{"compound": "MgZn2BeTe4", "space_group": "Pc", "method": "r2SCAN+rVV10", "net moment [μB per atom]": 0.00}
{"compound": "Ca2YCuS4", "space_group": "Amm2", "method": "r²SCAN", "volume [Å³ per atom]": 21.4}
{"compound": "UMo2B6", "space_group": "Immm", "system": "NM calculation", "method": "r²SCAN", "shear modulus [GPa]": 183, "Young's modulus [GPa]": 446}
{"compound": "NaCdIn", "space_group": "P-6m2", "method": "r²SCAN", "density [g/cm³]": 5.57, "energy above competing phases [meV/atom]": 4, "cohesive energy [eV/atom]": 1.70, "states at Fermi level [per eV per atom]": 0.30}
{"compound": "PaPtGe", "space_group": "Imm2", "method": "r²SCAN", "volume [Å³ per atom]": 19.8}
{"compound": "Ca2ThAl6", "space_group": "P6/mmm", "method": "r²SCAN", "bulk modulus [GPa]": 59}
{"compound": "TlPbGaF6", "space_group": "P3", "method": "GGA-PBE", "volume [Å³ per atom]": 15.8}
{"compound": "TiIF3", "space_group": "Cmcm", "method": "r2SCAN+D4", "net moment [μB per atom]": 0.00}
{"compound": "LiFeO2", "space_group": "I-42d", "experiment": "LiFeO2 (alloy, Fm-3m): formation enthalpy = -750.7 kJ/mol (solution calorimetry)", "method": "GGA-PBE", "energy of formation [eV per atom]": -1.66}
{"compound": "ZnBe2O3", "space_group": "Cmc2_1", "method": "HSE06 with spin-orbit coupling", "band gap with spin-orbit coupling in HSE06 [eV]": 5.81, "spin splitting at the valence edge in HSE06 [meV]": 2, "spin splitting at the conduction edge in HSE06 [meV]": 0.000, "Rashba coefficient of the conduction edge in HSE06 [eV Å]": 0.00, "valley splitting of the valence edge in HSE06 [meV]": 2, "excess of the least direct gap over the band gap with spin-orbit coupling in HSE06 [eV]": 0.02}
{"compound": "chalcopyrite CuInS2", "space_group": "I-42d", "experiment": "formation enthalpy = -221.7 kJ/mol", "method": "r2SCAN+rVV10", "energy of formation [eV per atom]": -0.63}
{"compound": "Rb3MnO4", "space_group": "P2_1/m", "method": "GGA-PBE", "largest atomic moment [μB]": 1.38, "magnetisation [T]": 0.00, "lead of parallel spins over the best other order [meV per magnetic atom]": -1}